Calculated properties

Calculations on AlSbCl8 [Cmcm] with r²SCAN+D4 yield a lattice energy (E_latt) of 81.5 kJ/mol.

Calculations on cubic LaIn₃ [Pm3̄m] with DFT-r2SCAN yield a B_0 of 55 GPa.

Calculations on tetragonal AgZn₂InTe₄ [I4̄2m] with HSEsol yield a calculated bandgap of 1.5 eV.

Calculations on tetragonal Ti₂VH₆ [I4/mmm] with DFT-r2SCAN yield a net magnetization of 0.2 μB/atom.

With DFT-r2SCAN, we obtain for tetragonal LaCeSb [I4/mmm] a formation enthalpy of -1.1 eV/atom.

With r²SCAN+rVV10, we obtain for La3YTe6 [R-3c] a formation enthalpy of -1.8 eV/atom.

With DFT-PBE, we obtain for monoclinic SrIrF₇ [C2/m] a net magnetization of 0.0 μB/atom.

Calculations on cubic TlBaLaWO₆ [F4̄3m] with DFT-r2SCAN yield a mass density of 7.89 g/cm³, an energy relative to competing phases of 70 meV per atom and a cohesive energy of 6.00 eV/atom.

Calculations on trigonal Mn₂TcF₆ [P3̄1m] with r²SCAN+U yield a net magnetization of 0.6 μB/atom.

With DFT-r2SCAN, we obtain for Fe6RhAs [I4/mmm] a net magnetization of 2.2 μB/atom.

Calculations on monoclinic HfSe₂S [P2₁/m] with DFT-HSE06 yield a calculated lowest direct bandgap of 1.27 eV and a calculated band-gap energy (incl. SOC) of 1.03 eV.

Calculations on LiMnO4 [Cmcm] with r²SCAN+U yield a mean atomic volume of 12 Å³ per atom. As measured, LiMnO4 (Cmcm) has a volume of 12.27 Å³/atom (diffraction).

Calculations on orthorhombic BaCuO₂ (barium cuprate) [Cmcm] with DFT-r2SCAN yield a calculated lowest direct bandgap of 1.52 eV.

Calculations on orthorhombic LiAlS₂ (lithium aluminum disulfide) [Pna2₁] with DFT-r2SCAN yield a mean atomic volume of 20 Å³ per atom.

Calculations on LiTm(TeO3)2 [R3] with r²SCAN+rVV10 yield a formation enthalpy of -2.1 eV/atom.

Calculations on Cs4Mn3F12 [Cmmm] with r²SCAN+U yield a calculated lowest direct bandgap of 1.60 eV.